Calculations on ordered PbS0.6Te0.4 (R-3m) ((0001)-plane biaxial strain: +1.6%) with DFT-PBEsol yield a hole effective mass mh* harmonically averaged over directions of 0.119 mₑ, an E_strained − E_unstrained of 3.208 meV atom⁻¹ and an avg. in-plane stress (+ = tension) of 1.132 GPa. Calculations on SnCa2PCl3 (P4/mmm) (in the Ca2SnPBr3 lattice) with DFT-PBEsol yield a calculated energy gap of 0.0 eV. With GFN1-xTB (tight binding), we obtain for Si2CGe (I-42d) (+1% biaxial strain in the (001) plane) a mean atomic volume of 16 A^3/atom. Calculations on SnHfSe4 (Cmmm) with DFT-PBEsol (remark: doubtful: it includes the strain energy of another functional's geometry) yield a ΔHf of -0.6 eV atom⁻¹. With HSEsol, we obtain for CuNa2LiSe2 (P-6m2) a calculated energy gap of 1.5 eV. When unstrained NbC (Fm-3m) is measured, the volume is 11.16 Å³/atom (diffraction). With DFT (LDA), we obtain for rock-salt NbC (Fm-3m) (-1.6% biaxial strain in the (001) plane) a mean atomic volume of 11 A^3/atom. Calculations on matlockite (PbFCl) (P4/nmm) with SevenNet-l3i5 (machine-learned potential) yield a Voigt–Reuss–Hill shear modulus of 15.04 GPa, a VRH Young's modulus of 40.10 GPa, an elastic modulus C11 of 68.95 GPa, an elastic modulus C12 of 31.10 GPa, an elastic modulus C13 of 31.42 GPa and an elastic modulus C33 of 44.26 GPa. Calculations on Hg4SeTe2S (Aem2) ((001)-plane biaxial strain: -0.75%) with Stillinger-Weber (force field) yield an E_strained − E_unstrained of 0.599 meV atom⁻¹ and an avg. in-plane stress (+ = tension) of -0.430 GPa. With MS2, we obtain for ordered Sn0.5Si0.5C (P-4m2) ((100)-plane biaxial strain: +1%) a calculated energy gap of 1.1 eV. Calculations on CoWAs (P4/nmm) with PET-OMat-S (machine-learned potential) yield a lowest zone-centre optic mode frequency (negative when imaginary) of 99.62 1/cm. With DFT (r2SCAN), we obtain for InPO3 (R32) a hole effective mass mh* harmonically averaged over directions of 1.084 mₑ. With DFT-PBEsol, we obtain for MnCoO3 (R-3) a mean atomic volume of 9 A^3/atom. Calculations on Al2BeP2S (P-6m2) with DFT (r2SCAN) yield a ΔHf of -0.4 eV atom⁻¹. With rev-vdW-DF2, we obtain for Cu2TeBr2 (Pmmm) a calculated density of 4.639 g/cm^3, a nearest-neighbor distance averaged over all atoms of 2.403 Å, a lattice parameter a of 3.766 Å, a b lattice parameter of 4.223 Å, a c-axis lattice parameter of 9.330 Å and an average Te-site bond length (4 nearest neighbors) of 2.552 Å. Calculations on PbSiC2 (P3m1) ((0001)-plane biaxial strain: -3%) with HSE06@PBE yield a calculated energy gap of 1.1 eV. With DFT-PBEsol, we obtain for AlZr (P4/mmm) (uniaxial strain ε = +0.8% along [001]) a DOS within ~0.2 eV of EF of 0.750 states/eV per atom, an average electron speed at the Fermi level of 4.912 10⁵ m/s, an E_strained − E_unstrained of 0.373 meV atom⁻¹ and a uniaxial stress (tension positive) of 0.815 GPa. Calculations on ZnSnS2 (P-6m2) with DFT (LDA) (remark: doubtful: the gap is so narrow that the bands may be inverted) yield a hole effective mass mh* harmonically averaged over directions of 0.575 mₑ. Calculations on Ru3SiGe4 (P3m1) with SCAN yield a DOS within ~0.2 eV of EF of 0.687 states/eV per atom. Measurements on unstrained Ga2CdS4 (I-4) find a hole mass of 0.59 m_e (single crystal, 10 K, analysis of measured exciton spectra). With DFT (r2SCAN), we obtain for Ga2CdS4 (Fd-3m) (uniaxial strain ε = +1.2% along [001]) (remark: doubtful) a hole effective mass mh* harmonically averaged over directions of 0.700 mₑ. With DFT-PBE, we obtain for Hf2Si3C5 (R3m) ((0001)-plane biaxial strain: +2%) a me* of 0.73 mₑ. Calculations on ordered LiCl0.5I0.5 (Amm2) (in the In2ClI lattice) with DFT (LDA) (remark: doubtful) yield a hole effective mass mh* harmonically averaged over directions of 1.103 mₑ. With PET-MAD-S 1.6 (machine-learned potential), we obtain for ZnSiN2 (R3m) an elastic modulus C44 of 82.27 GPa, a ν_VRH of 0.275, a longitudinal acoustic velocity (polycrystalline average) of 8.102 km s⁻¹, a polycrystalline transverse sound velocity of 4.516 km s⁻¹ and a Debye temperature (elastic) of 685.0 K. Calculations on Bi2V3Sc3 (Amm2) (under 2 GPa) with DFT-PBE (remark: doubtful) yield a lattice parameter a of 4.855 Å, a b lattice parameter of 6.150 Å, a c-axis lattice parameter of 10.48 Å, a calculated density of 7.492 g/cm^3 and a nearest-neighbor distance averaged over all atoms of 2.758 Å. With DFT-PBE, we obtain for SnPb3Se4 (P4/mmm) (uniaxial strain ε = +1.6% along [110]) a mean atomic volume of 30 A^3/atom. Calculations on HT-clinoenstatite MgSiO3 with DFT-PBEsol yield a hole effective mass mh* harmonically averaged over directions of 3.323 mₑ. With PW91, we obtain for a 2D sheet of MoS2 an EA of 4.2 eV. With MACE-MPA-0 (machine-learned potential), we obtain for Sn2CaLi (F-43m) an elastic modulus C11 of 25.66 GPa, an elastic modulus C12 of 43.77 GPa and an elastic modulus C44 of 2.73 GPa. With PBE+D3(BJ), we obtain for ordered SnS0.25Se1.75 (P3m1) a ΔHf of -0.2 eV atom⁻¹. Experiment gives CrB2 (P6/mmm) a shear modulus of 175 GPa (single crystal, 300 K, rectangular parallelepiped resonance) and a Young's modulus of 540 GPa. Calculations on CrB2 (P63/mmc) with MACE-MPA-0 (machine-learned potential) yield a Voigt–Reuss–Hill shear modulus of 215.1 GPa, a VRH Young's modulus of 527.9 GPa, an elastic modulus C11 of 597.1 GPa, an elastic modulus C12 of 171.6 GPa, an elastic modulus C13 of 171.8 GPa and an elastic modulus C33 of 682.1 GPa. In experiments on SiO2 (amorphous, fused silica), the band gap is 8.9 eV. With PBE0@PBE, we obtain for SiO2 (I41/amd) a calculated energy gap of 8.9 eV. With DFT-PBEsol, we obtain for Fe3SnGe2 (P-6m2) (↑↓↑↓ spin stacking of (0001) planes) a lattice parameter a of 4.963 Å, a c-axis lattice parameter of 4.244 Å, a calculated density of 7.913 g/cm^3 and a nearest-neighbor distance averaged over all atoms of 2.476 Å. Calculations on PbInTi6 (P-6m2) (-3% biaxial strain in (11-20), no Poisson relaxation) with DFT (LDA) (remark: doubtful) yield a DOS within ~0.2 eV of EF of 0.815 states/eV per atom.